DFT results

- orthorhombic silicon monoselenide (SiSe) [Cmc2_1, #36]: hybrid DFT (HSE06) calculated energy gap 0.90 eV
- orthorhombic ordered Mg0.8Zn0.2Se [Cmc2_1, #36]: hybrid DFT (HSE06) calculated energy gap 3.38 eV
- BaYCuSe3 [Cmcm]: hybrid DFT (HSE06) calculated energy gap 1.84 eV
- trigonal holmium oxysulfide (Ho2O2S) [P-3m1, #164]: DD-r2SCANH (remark: 4f levels left out) calculated energy gap 4.83 eV
- Cd8TeSe7 [F-43m], start: r²SCAN: GW (G0W0 from r2SCAN) calculated energy gap 1.53 eV
- tetragonal NaMg4Sn2 [P4_2/mnm, #136]: DFT (r2SCAN) calculated energy gap 0.00 eV
- orthorhombic SnSb2O5 [Pnma, #62]: hybrid DFT (HSE06) calculated energy gap 2.29 eV
- β-HfMo2O8 [C2/c]: hybrid DFT (HSE06) calculated energy gap 4.38 eV
- hexagonal yttrium fluorosulfide: r2SCAN+D4 calculated energy gap 3.00 eV
- AgNO3 [R3c]: hybrid DFT (HSE06) calculated energy gap 3.49 eV
- LaHf3N4 [P63/mmc]: DFT (r2SCAN) calculated energy gap 0.00 eV
- AgGaSnSe4 [I-4]: an optimally tuned hybrid with spin-orbit coupling calculated energy gap 2.04 eV [lab value: AgGaSnSe4 (tetragonal): band gap = 1.7 eV]
- Y8P3S4 [C2/m]: DFT (r2SCAN) calculated energy gap 0.00 eV
- monoclinic ordered Hf1.5Zr0.5N [Pm, #6]: DFT (r2SCAN) calculated energy gap 0.00 eV
- perfluoropentacene (C22F14): hybrid DFT (HSE06) calculated energy gap 0.84 eV [lab value: C22F14 (P21/c): optical gap = 1.78 eV (film, spectroscopic ellipsometry)]
- monoclinic CoNbO4 [C2/m, #12]: hybrid DFT (HSE06) calculated energy gap 3.36 eV
- orthorhombic ZnMoTeO6 [P2_12_12, #18]: hybrid DFT (HSE06) calculated energy gap 4.13 eV
- YS2 [C2/m]: hybrid DFT (HSE06) calculated energy gap 2.87 eV
- monoclinic LiSrSbS3 [P2_1/c, #14]: hybrid DFT (HSE06) calculated energy gap 2.48 eV
- monoclinic Na3MoN3 [Cc, #9]: hybrid DFT (HSE06) calculated energy gap 2.52 eV
- Gd4O4Se3 [Amm2]: hybrid DFT (HSE06) calculated energy gap 2.06 eV [lab value: Gd4O4Se3 (C2/m): band gap = 1.46 eV (powder, diffuse reflectance)]
- monoclinic ZnBe2S3 [Cc, #9]: DFT (r2SCAN) calculated energy gap 3.55 eV
- monoclinic Rb2Sb4S7 [P2_1/c, #14]: HSEsol calculated energy gap 1.80 eV
- C15 GdCo2: DFT (r2SCAN) calculated energy gap 0.00 eV